crystal, symmetry, system, experimental value, functional, remark, result
KTaO3, Pm-3m, +1.5% shear strain between [110] and [001], "unstrained KTaO3 (Pm-3m): smallest direct gap = 4.15 eV (295 K, spectroscopic ellipsometry)", hybrid DFT (HSE06), -, calculated smallest direct gap 4.103 eV; energy relative to the unstrained cell 0.989 meV/atom; shear stress 1.651 GPa
C₁₆Cl₈N₂, "P1̄, #2", -, -, optB86b-vdW, doubtful: it includes the strain energy of another functional's geometry, formation energy 0.08 eV/atom